Calculated properties

| crystal | symmetry | case | theory | result | measured |
|---|---|---|---|---|---|
| Ge8SSe6Te | P1 | neutral Li interstitial, 32-atom cell | DFT (PBEsol) | largest atomic shift in the host crystal 0.426 Å | - |
| HgPH3 | P2_1/m | 2D sheet, 1-layer-thick film | HSE06 hybrid DFT | absorptance of the freestanding film at 589 nm 0.000 %; absorptance of the freestanding film at 193 nm 7.488 % | - |
| (0 0 1) Ta5Mo2 surface | C2/m | film thickness 21.5 Å | DFT (PBEsol) | E_surf 3.2 J/m^2 | - |
| Au6AgBi5In4 | Fmmm | - | DFT (PBEsol) | ΔE_f 0.0 eV/atom | - |
| MoVSe2Te2 | Pm | 2D sheet, N = 3 layers | HSE06 hybrid DFT | N(E) within ~0.2 eV of E_F 0.146 states/eV per atom; spin polarisation near the Fermi level -57.72 %; maximum spin magnetic moment on a single atom 1.543 μ_B | - |
| Ti4CrN5 | R-3m | - | HSE06 hybrid DFT | N(E) within ~0.4 eV of E_F 0.271 states/eV per atom; spin polarisation near the Fermi level -11.80 %; maximum spin magnetic moment on a single atom 2.527 μ_B | - |
| BiBO3 | P2_1/c | P at the O position (site 1 of 3), 1 out of 24 | HSE06 hybrid DFT | calculated maximum bandgap in the neighbourhood of the Fermi energy 2.058 eV; calculated HOMO-LUMO gap 1.585 eV; net spin magnetization integrated over the cell 1 μ_B; maximum spin magnetic moment on a single atom 0.303 μ_B | - |
| CaRh3Sn2 | P6mm | neutral vacancy on the Ca sublattice, simulation box of 36 atoms | r2SCAN meta-GGA | average outward displacement of the defect's nearest neighbors 0.080 Å; largest atomic shift in the host crystal 2.459 Å | - |
| CaYPt2 | P4/mmm | - | r2SCAN+SOC | calculated bandgap energy 0.0 eV | - |
| rock-salt HfN | Fm-3m | - | r2SCAN meta-GGA | N(E) within ~0.4 eV of E_F 0.287 states/eV per atom | - |
| (10-10) TaCrAlC surface | P6_3mc | film thickness 10.3 Å | HSE06 hybrid DFT | total magnetic moment per atom 0.6 μB per atom | - |
| TaPt2 | Immm | - | DFT (PBEsol) | atomic volume 16 Å3/atom | TaPt2 (Cmcm): volume 15.90 Å³/atom (diffraction) |
| Cd2HgS3 | Imm2 | - | r2SCAN meta-GGA | cell parameter a 4.178 Å; lattice parameter b 12.52 Å; lattice constant c 5.895 Å; theoretical density 5.620 g/cc; average nearest-neighbor distance 2.551 Å; mean Hg–neighbor distance (4 nearest neighbors) 2.571 Å | - |
| YAl3N4 | Pm-3m | - | DFT (PBEsol) | calculated bandgap energy 1.5 eV | - |
| CdZnS2 | I-4m2 | Se at the S position (next to 2 Cd and 2 Zn), 1 out of 16 | HSE06 hybrid DFT | substitution energy 0.2 eV | - |
| ScMn2Ga4 | I4/mmm | Nb at the Sc position, 1 out of 4 | r2SCAN meta-GGA | N(E) within ~0.4 eV of E_F 0.511 states/eV per atom; spin polarisation near the Fermi level -7.25 %; net spin magnetization integrated over the cell 20.02 μ_B; maximum spin magnetic moment on a single atom 2.951 μ_B | - |